Simulation summary

When In2AsSb (P3m1) (+2% biaxial strain in the (0001) plane) is calculated with HSE06 hybrid DFT, the calculated band gap is 0.00 eV. When InAs0.50Sb0.50 (alloy, zinc blende, F-43m) is measured, the band gap is 0.11 eV (film, 5 K, magneto-infrared transmission).
When cubic ordered Cd0.25Zn0.75S (P-43m) (constrained to the CdZn3Se4 lattice) is calculated with r2SCAN0, the calculated band gap is 3.41 eV. As measured, Cd0.25Zn0.75S (alloy, P63mc) has a band gap of 3.2 eV (film, optical absorption).
We ran DFT-LDA on SnPbSi2O8 (Pmmm) (on the lattice of SnGeSi2O8) and found that its calculated band gap is 2.27 eV.
When an atomically thin sheet of WS2 (biaxial strain ε∥ = +1.5%) is calculated with rVV10, the calculated band gap is 1.45 eV.
We ran LAK on a sheet of InTe and found that its calculated band gap is 1.90 eV.
When spinel Al2CdO4 is calculated with PBE0@PBE, the calculated band gap is 4.96 eV.
We ran HSE06@PBE on GeSi2O6 (C2) (+1% biaxial strain in the (001) plane) and found that its calculated band gap is 6.45 eV.
When orthorhombic PdRb2Te2 (Immm) ((001) in-plane biaxial strain of +1.5%) is calculated with DFT-LDA, the calculated band gap is 0.52 eV.
We ran B3LYP on gamma-VLi3O4 (-1.5% strain applied along the [001] axis) and found that its calculated band gap is 5.79 eV. In experiments on unstrained VLi3O4 (Pmn21), the optical gap is 3.87 eV (single crystal, UV-visible transmission edge).
When cubic SnO (F-43m) is calculated with DFT-LDA, the calculated band gap is 0.00 eV. As measured, SnO (P4/nmm) has a band gap of 0.7 eV (indirect, optical absorption).
We ran GGA-PBEsol on monoclinic ordered Si0.5Sn0.5 (Cm) (strained +3% in shear between [100] and [010]) and found that its calculated band gap is 0.00 eV.
We ran DFT-LDA on Zn2Sc3AlO8 (R-3m) (+2% biaxial strain in the (0001) plane, other dimensions held) and found that its calculated band gap is 2.89 eV.
When tetragonal CaCl2 (P4_2/mnm) (P = 6 GPa) is calculated with GW (G₀W₀@PBE), the calculated band gap is 8.69 eV. Experiment gives CaCl2 (Pnnm) at ambient pressure a band gap of 10.5 eV (single crystal, XPS and quantum yield).
When tetragonal TiHf2SiO8 (I-4m2) is calculated with DFT-LDA, the calculated band gap is 3.83 eV.
We ran HSE06@PBE on cubic Zr3N4 (Fd-3m) and found that its calculated band gap is 1.71 eV. In the lab, Zr3N4 (cubic (c-Zr3N4), I-43d) shows a band gap of 1.6 eV.
We ran PBEsol0 on monoclinic ordered In0.5Al0.5GaO3 (Cm) and found that its calculated band gap is 4.34 eV.
When rhombohedral PtCoGe2Si2 (R-3m) (constrained to the CoNiGe2Si2 lattice) is calculated with GGA-PBEsol, the calculated band gap is 0.00 eV.
We ran HSE06 hybrid DFT on ZrTiO4 (Cm) (+1.6% uniaxial strain along [010]) and found that its calculated band gap is 4.67 eV. Experiment gives unstrained ZrTiO4 (alloy, Pbcn) a band gap of 3.65 eV (diffuse reflectance at room temperature).
We ran HSE06@PBE on an atomically thin sheet of Sn3CdO4 (constrained to the PbSn3O4 lattice) and found that its calculated band gap is 2.51 eV.
We ran r2SCAN meta-GGA on hexagonal Nb5TaN6 (P-62m) ((0001) in-plane biaxial strain of +0.8%) and found that its calculated band gap is 0.00 eV.
When NaAlH4 (P42/nmc) is calculated with HSE06@PBE, the calculated band gap is 4.72 eV.
We ran HSE06@PBE on tetragonal SnZr2HfS8 (I-4) (P = 2 GPa) and found that its calculated band gap is 1.90 eV.
When InAlP2 (P3m1) is calculated with PW91, the calculated band gap is 1.42 eV. In the lab, In0.5Al0.5P (zincblende random alloy, F-43m) shows a smallest direct gap of 2.6 eV (film, low-temperature optical absorption).
We ran BLYP on orthorhombic CdMg2O3 (Immm) (constrained to the Mg2ZnO3 lattice) and found that its calculated band gap is 2.14 eV.
When tetragonal ordered Mg0.75Zn0.25O (P4/mmm) (uniaxial [001] strain of -3.6%, laterally clamped) is calculated with HSE06@PBE, the calculated band gap is 4.73 eV.
When vacancy-ordered double perovskite PtCs2I6 ((111) in-plane biaxial strain of +2.4%) is calculated with r2SCAN+rVV10, the calculated band gap is 0.63 eV. Experiment gives unstrained PtCs2I6 (Fm-3m) a band gap of 1.3 eV (powder, experimental gap).
We ran PBEsol+D3 on Al3P2As (Imm2) and found that its calculated band gap is 1.33 eV.
When Pb3Si3N8 (R3) (on the lattice of Hf3Si3N8) is calculated with mBJ, the calculated band gap is 0.96 eV.
When Ta3Mo (P4/mmm) is calculated with DFT-LDA, the calculated band gap is 0.00 eV.
When orthorhombic GaMg14Ba (Amm2) ((010) in-plane biaxial strain of +0.5%) is calculated with vdW-DF, the calculated band gap is 0.00 eV.
When monoclinic HfSSe (P2/m) ((100) in-plane biaxial strain of +3%) is calculated with r2SCAN meta-GGA, the calculated band gap is 0.85 eV.
When orthorhombic GaIn3NSb3 (Pmm2) is calculated with HSE06+D3(BJ), the calculated band gap is 0.00 eV.